DFT results

PET-MAD-S 1.6+D3(BJ) (machine-learned potential) gives YSc2N3 (P-3m1) an enthalpy of formation of -2.2 eV/atom.

r2SCAN gives CoFe (R-3m) a net magnetic moment μ of 2.2 μB per atom. Experimentally, CoFe (ordered CsCl type, Pm-3m) has a saturation moment per atom of 2.5 μB (298 K, atomically ordered, approximate value).

PBEsol gives Hg2 Se3 Te1 Zn2 (Pm) (+1.2% [100] uniaxial strain) a ΔE vs. the undeformed cell of 0.913 meV atom⁻¹ and a uniaxial stress (tension positive) of 0.917 GPa.

PBE gives Re4 S4 Se1 Te3 (Pm) a calculated band gap of 0.0 eV.

r2SCAN gives a sheet of Mo3ReS8 (+2% biaxial strain in its plane) an average DOS within approximately ±0.2 eV of the Fermi level of 0.196 states/eV per atom, a ΔE vs. the undeformed cell of 11.29 meV atom⁻¹ and an average in-plane stress σ2D (+ tensile, − compressive) of 3.212 N/m.

GFN1-xTB (tight binding) gives In4P3N (P-43m) a Vickers hardness (empirical model) of 3.731 GPa, a polycrystalline longitudinal sound velocity of 4.548 km s⁻¹, an aggregate shear-wave velocity VS of 2.257 km s⁻¹ and a θD^el of 260.6 K.

r2SCAN+D3(BJ) predicts that Mo1 S4 Zr1 (Cm) (using the TiMoS4 cell parameters) has an average nearest-neighbour interatomic distance of 2.422 Å and an average of the 6 shortest interatomic distances from the Zr site of 2.511 Å.

SevenNet-l3i5 (machine-learned potential) gives Ag2 Ba1 O2 (P-3m1) an enthalpy of formation of -0.9 eV/atom.

revTPSS gives Nb2 Ru3 (R-3m) a calculated band gap of 0.0 eV. In the lab, Nb2 Ru3 (phase not stated) shows a band gap of 0 eV (a metal, no gap).

PBE+U gives Al2 Eu1 Te4 (P4/nbm) a unit-cell parameter a of 8.342 Å and a unit-cell edge length c of 6.757 Å.

PET-MAD-S 1.6 (machine-learned potential) gives Ir1 Si4 Ti3 (Pm) a V/N of 14 Å³/atom.

PET-OMat-S (machine-learned potential) predicts that Mo1 N4 Nb2 Ti1 (P-3m1) (-1.5% isotropic strain within the (0001) plane) has a V/N of 10 Å³/atom.

WC predicts that La2FeAlO6 (Fm-3m) has an average DOS within approximately ±0.2 eV of the Fermi level of 0.631 states/eV per atom, a spin polarization P close to the Fermi level of -14.51 % and a maximum local spin moment of 3.199 μ_B.

PBEsol gives Hg1 Se4 Zn3 (Cm) a V/N of 24 Å³/atom.

PET-MAD-S 1.6 (machine-learned potential) predicts that RuPdZnPb (P4mm) (remark: without LO-TO splitting) has a highest-frequency Γ mode without LO–TO splitting of 186 cm^-1.

PBEsol predicts that Cd4 Mg3 Se1 Te6 (Cm) has a reciprocal of the direction-averaged inverse hole effective mass of 0.274 m0.

PBEsol predicts that niobia (Cmmm) has a V/N of 14 Å³/atom. When Nb2O5 (C2/c) is measured, the volume is 11.91 Å³/atom (diffraction).

GFN1-xTB (tight binding) predicts that GaAl7As8 (P-4m2) (+1% biaxial strain in the (001) plane) has a ΔE vs. the undeformed cell of 1.017 meV atom⁻¹ and an average of the two in-plane principal stresses (tension taken as positive) of 0.733 GPa.

PBEsol predicts that Cu1 Ni2 O4 (Fd-3m) (+1.6% biaxial (001) strain at constant perpendicular cell length) (remark: doubtful) has an average DOS within approximately ±0.4 eV of the Fermi level of 0.577 states/eV per atom, a spin polarization P close to the Fermi level of 25.94 % and an average of the two in-plane principal stresses (tension taken as positive) of 6.357 GPa.

PBEsol gives Ag1 Bi1 Br5 Cs2 I1 (I4mm) (pressurized to 4 GPa) an average electron effective mass of 0.26 m0.

LDA predicts that aluminium nitride (+1.6% isotropic strain within the (10-10) plane) has a unit-cell edge length c of 5.012 Å, a D_calc of 3.282 g/cm³, an average nearest-neighbour interatomic distance of 1.879 Å, a minimum first-shell coordination distance d_min of Al of 1.879 Å, a maximum first-shell bond length around aluminum of 1.902 Å and a strain component in the direction normal to (10-10) of -0.978 %. In the lab, unstrained AlN (P63mc) shows a density of 3.3 g/cm³ (ceramic, 99% purity). In the lab, unstrained AlN (wurtzite, P63mc) shows a = 3.11, c = 4.97 Å.

PBE predicts that Co1 Mn1 Na2 O4 (P-3m1) has a V/N of 10 Å³/atom.

PBE+D3(BJ) predicts that W2MoReTe8 (Pm) (+0.8% uniaxial strain along [100]) has a maximum first-shell bond length around tungsten of 2.857 Å and a mean lateral strain ε_lat of -0.256 %.

r2SCAN gives PbGe (I-4m2) an enthalpy of formation of 0.3 eV/atom.

PBE gives Ag4 Ge4 La1 Li1 (P4mm) (remark: doubtful: it includes the strain energy of another functional's geometry) an enthalpy of formation of -0.1 eV/atom.

LDA gives GaAl2As2Sb (P3m1) (on the lattice of GaAl2P2Sb) a Hill-averaged Poisson ratio of 0.322, a polycrystalline longitudinal sound velocity of 5.360 km s⁻¹, an aggregate shear-wave velocity VS of 2.744 km s⁻¹ and a θD^el of 323.4 K.

PBE+D3(BJ) predicts that 3C-carborundum (-1% isotropic strain within the (001) plane) has a V/N of 10 Å³/atom. Experimentally, unstrained SiC (F-43m) has a volume of 10.35 Å³/atom (diffraction).

PBE predicts that PtNiAl3 (P3m1) (+3% biaxial strain in the (0001) plane) has a strain component in the direction normal to (0001) of -1.290 %.

LDA predicts that Ga1 Li2 Rh1 (F-43m) (using the Li2AuGa cell parameters) has a lowest Γ-point phonon frequency excluding acoustic modes (imaginary reported as negative) of 148.1 cm^-1.

PBE predicts that Hf1 Ni1 Ta1 (Amm2) has a net magnetic moment μ of 0.0 μB per atom.

PET-OMat-S (machine-learned potential) gives Al1 As2 In2 Sb1 (Imm2) a lowest Γ-point phonon frequency excluding acoustic modes (imaginary reported as negative) of 47.30 cm^-1.

WC predicts that a sheet of In4TeSe2S has an average electron effective mass of 0.19 m0.